Within OFR2, Ta<sub>2</sub>AlC MAX phase (remark: the same as without the splitting, since it is a metal in OFR2) is found to have a highest Γ-point phonon frequency including LO-TO splitting of 663 cm⁻¹.
Experimentally, CuBr (F-43m) has a bulk modulus of 36.6 GPa (powder, high-pressure neutron diffraction). Within HSE06+D3, γ-cuprous bromide is found to have a bulk modulus of 50 GPa.
In experiments on CdCr2S4 (Fd-3m), the optical gap is 1.6 eV (spinel, 300 K, approximate). Within BLYP, cadmium chromium sulfide thiospinel is found to have a calculated E<sub>gap</sub> of 0.6 eV.
tetragonal Li<sub>2</sub>PbGeS<sub>4</sub> (I-42m) (using the r²SCAN-relaxed structure) was studied in hybrid DFT (HSE06), where its calculated direct band gap equals 3.09 eV.
Within DFT (PBEsol), orthorhombic CsGdHgSe<sub>3</sub> (Cmcm) is found to have an E<sub>f</sub> of -1.3 eV/atom.
Within HISS, monoclinic Ba<sub>2</sub>V<sub>2</sub>Te<sub>2</sub>O<sub>11</sub> (P2<sub>1</sub>/m) (using the r²SCAN-relaxed structure) is found to have a calculated E<sub>gap</sub> of 5.1 eV.
A15 Mo3Al (Pm-3n) was studied in PET-OMat (a learned potential that was trained on PBE), at its own relaxed structure and not DFT's, where its volume equals 15 A^3/atom.
Within hybrid DFT (HSE06), hexagonal beryllium (P6<sub>3</sub>/mmc) (remark: without LO-TO splitting) is found to have a top zone-centre optical mode of 710 cm⁻¹.